First-principles data

Within r2SCAN meta-GGA, tetragonal LaPdMnGe2 [I-4m2, no. 119] (+1% (110) biaxial strain) is found to have a lattice parameter a of 4.286 Å, a c lattice constant of 10.77 Å, a calculated density of 7.479 g cm⁻³, an average distance from each atom to its closest neighbor of 2.703 Å, a distance from manganese to the closest atom in its first coordination shell of 2.567 Å and a d_max from Mn to its first coordination shell of 2.567 Å.
tetragonal RuCo4Al5 [P4/mmm, no. 123] was studied in r²SCAN+rVV10, where its DOS within ~0.2 eV of E_F equals 0.299 states/eV per atom.
orthorhombic ordered Mg0.5Hg0.5S [Pmc21, no. 26] was studied in SOGGA11, where its harmonic mean of the directional hole effective masses equals 0.705 m₀, its polycrystalline shear modulus in the Voigt-Reuss-Hill approximation equals 16.79 GPa, its isotropic Young's modulus in the Voigt–Reuss–Hill (VRH) scheme equals 43.38 GPa, its Poisson's ratio (Hill) equals 0.291, its v_L (polycrystal) equals 3.527 km s⁻¹ and its transverse acoustic velocity v_T in polycrystalline form equals 1.913 km s⁻¹.
Within PET-OMat-S (machine-learned potential), tetragonal AlYSn2 [I4/mmm, no. 139] is found to have a K_0 of 57 GPa.
Within HSE06 hybrid DFT, MnPd2In [Fm-3m] is found to have a DOS within ~0.2 eV of E_F of 0.338 states/eV per atom, a near-E_F spin polarization of -12.61 % and a largest atomic spin magnetic moment of 4.531 μB. When it is measured, the ordered moment is 4.3 μB (powder, for Mn, neutron diffraction).
FeGeN2 [P63/mmc] was studied in PET-OMat-S (machine-learned potential), where its formation energy equals 0.26 eV per atom.
monoclinic CaMo2O5 [P21/m, no. 11] (-1.5% (100) biaxial strain) was studied in HSE03, where its volume per atom equals 12.8 Å3/atom.
Within PET-MAD-S 1.6 (machine-learned potential), orthorhombic PtSnS [Pca21, no. 29] is found to have a polycrystalline shear modulus in the Voigt-Reuss-Hill approximation of 67.48 GPa, an isotropic Young's modulus in the Voigt–Reuss–Hill (VRH) scheme of 169.4 GPa, a maximum zone-centre vibrational frequency of the computational cell of 321.5 cm-1, a Poisson's ratio (Hill) of 0.255, a v_L (polycrystal) of 4.580 km s⁻¹ and a transverse acoustic velocity v_T in polycrystalline form of 2.625 km s⁻¹.
Within r2SCAN meta-GGA, AlB2-type BaGa2 [P6/mmm, no. 191] is found to have a DOS within ~0.4 eV of E_F of 0.537 states/eV per atom and a maximum zone-centre vibrational frequency of the computational cell of 200.4 cm-1.
rhombohedral Cd3HgZn3S7 [R3m, no. 160] was studied in r2SCAN meta-GGA, where its volume per atom equals 22.9 Å3/atom.
SrTe [P63/mmc] (at 1.5 GPa) was studied in HSE06 hybrid DFT (remark: without LO-TO splitting), where its highest-frequency Γ mode without LO–TO splitting equals 171 cm-1.
cubic magnesium hexafluorostannate [Fm-3m, no. 225] was studied in HSE06+BSE, where its binding energy of the first direct exciton equals 2.636 eV, its lowest bright exciton energy equals 5.670 eV and its n at 589 nm including e–h interaction equals 1.430.
orthorhombic ordered Ge0.25Sn0.75 [Cmme, no. 67] was studied in MACE-MPA-0 (machine-learned potential), where its volume per atom equals 34.5 Å3/atom.
Within HSE03+SOC, rhombohedral Pb3Hg2S3Te2 [R3m, no. 160] (remark: doubtful: the gap is so narrow that the bands may be crossed or inverted) is found to have a calculated band gap E_g of 0.14 eV.
Ga3Al2N4P [R3m] (-1% biaxial strain in the (10-10) plane) was studied in r2SCAN meta-GGA, where its lowest ω_opt(Γ) (< 0 if imaginary) equals 69.91 cm-1.
monoclinic BaBeGeO4 [Cm, no. 8] was studied in CAM-B3LYP, where its calculated E_g^dir equals 8.966 eV.
tetragonal ordered In0.25Ga0.25Al0.5Sb [P-4m2, no. 115] was studied in r2SCAN meta-GGA, where its lattice parameter a equals 4.429 Å, its c lattice constant equals 12.52 Å, its calculated density equals 4.905 g cm⁻³, its average distance from each atom to its closest neighbor equals 2.695 Å, its distance from gallium to the closest atom in its first coordination shell equals 2.680 Å and its d_max from Ga to its first coordination shell equals 2.680 Å.
Within DFT (PBEsol), Pb2SnSe2Te [P-3m1] (+4.5% biaxial strain in the (10-10) plane) is found to have a strain energy of 27.61 meV atom⁻¹ and a half-trace of the in-plane stress tensor (compression negative) of 3.212 GPa.
Within SevenNet-0+D3(BJ) (machine-learned potential), triclinic ordered ZrS2Br1.5Cl0.5 [P1, no. 1] is found to have a polycrystalline shear modulus in the Voigt-Reuss-Hill approximation of 9.72 GPa, an isotropic Young's modulus in the Voigt–Reuss–Hill (VRH) scheme of 25.39 GPa and a Poisson's ratio (Hill) of 0.306.
rhombohedral NiZrO3 [R-3, no. 148] (+1.5% (10-10) biaxial strain) was studied in TASK, where its calculated band gap E_g equals 2.34 eV.
Within HSE06+D3(BJ), triclinic VNIF3 [P-1, no. 2] is found to have a K_0 of 17 GPa.
tetragonal Ti2Li [I4/mmm, no. 139] (using the Ti2Ag cell parameters) was studied in PET-OMAD-S (machine-learned potential) (remark: without LO-TO splitting), where its highest-frequency Γ mode without LO–TO splitting equals 380 cm-1.
Within r2SCAN meta-GGA, monoclinic ordered Rb2PdAs0.5P1.5 [Pm, no. 6] (remark: doubtful) is found to have a mean electronic dielectric constant ε_∞ of 6.437 and a polarization-averaged long-wavelength refractive index of 2.537.
triclinic ordered MgSi0.75Ge0.25N2 [P1, no. 1] (+2.4% uniaxial deformation along [010]) was studied in r2SCAN meta-GGA, where its lattice parameter a equals 5.016 Å, its b lattice parameter equals 5.455 Å, its c lattice constant equals 6.431 Å, its calculated density equals 3.456 g cm⁻³, its average distance from each atom to its closest neighbor equals 1.834 Å and its distance from silicon to the closest atom in its first coordination shell equals 1.737 Å.
Within r2SCAN meta-GGA, monoclinic Li2MgThTe4 [P2/m, no. 10] (remark: doubtful) is found to have a harmonic mean of the directional hole effective masses of 0.601 m₀.
Within DFT (PBEsol), orthorhombic TiNb2 [Cmmm, no. 65] is found to have a DOS within ~0.2 eV of E_F of 1.585 states/eV per atom.
tetragonal Pt2Cu2InSn [I4mm, no. 107] was studied in r2SCAN meta-GGA, where its calculated density equals 12.41 g cm⁻³, its average distance from each atom to its closest neighbor equals 2.645 Å, its lattice parameter a equals 3.776 Å, its c lattice constant equals 14.09 Å and its average distance from the Pt site to its 9 nearest neighbors equals 2.690 Å.
rhombohedral perovskite LAO (+2.4% uniaxial deformation along [1-100]) was studied in HSE06+BSE, where its n at 589 nm including e–h interaction equals 2.155. In the lab, unstrained LaAlO3 (R-3c) shows a refractive index of 2 (single crystal, at 611 nm).
tetragonal ThSiSe [I4/mmm, no. 139] was studied in HSE06 hybrid DFT, where its volume per atom equals 23.3 Å3/atom.
In4AlGaP2As4 [Cm] (+1.5% biaxial strain in the (001) plane) was studied in PET-MAD-S 1.6+D3(BJ) (machine-learned potential), where its lowest ω_opt(Γ) (< 0 if imaginary) equals 45.68 cm-1.
Within GLLB-SC, chalcopyrite AgAlS2 [I-42d] (-1% uniaxial strain along [001]) is found to have a calculated band gap E_g of 3.77 eV. Measurements on unstrained AgAlS2 (I-42d) find a band gap of 3.19 eV (single crystal, 300 K, thermoreflectance).
Within DFT (PBEsol), Pb3S2Se [Cmcm] is found to have a harmonic mean of the directional hole effective masses of 0.280 m₀.